## Cr2MoO9 (Cmmm), at 5 GPa
optB88-vdW results
remark: doubtful
N(E) within ~0.4 eV of EF: 0.357 states/eV per atom

## HfCoNiSi2 (I-4m2), +3.6% biaxial strain in the (110) plane
DFT (PBEsol) results
magnetic moment per atom: 0.1 Bohr magnetons per atom

## perovskite LaYO3
PET-OMat-S (machine-learned potential) results
V/N: 15 Å³/atom

## tetragonal CsO2, +2% biaxial strain in the (001) plane, other dimensions held
DFT (PBEsol) results
remark: without LO-TO splitting
highest phonon wavenumber at q = 0 (without LO–TO splitting): 1190 cm^-1
measured: unstrained CsO2 (I4/mmm): highest zone-centre phonon 1134 cm⁻¹ (powder, 295 K, Raman)

## Ge5Si9 (R3m)
MACE-MPA-0 (machine-learned potential) results
lowest optical-branch frequency at the BZ center (negative for an imaginary mode): 44.96 cm^-1

## rutile TiO2 (P42/mnm), -2.4% uniaxial strain along [001], other dimensions held
Buckingham (force field) results
strain energy per atom: 8.409 meV atom⁻¹
σ (uniaxial, tension positive): -11.31 GPa

## NbSSe (R3m)
PBE+D3(BJ) results
V/N: 20 Å³/atom

## AuLiSe (P4/mmm)
DFT (PBEsol) results
mass density: 7.014 g/cm3
nearest-neighbor distance averaged over all atoms: 2.492 Å
lattice parameter along the a axis: 3.716 Å
lattice parameter c: 4.850 Å
mean distance d_avg of the 2 nearest atoms from the Au site: 2.425 Å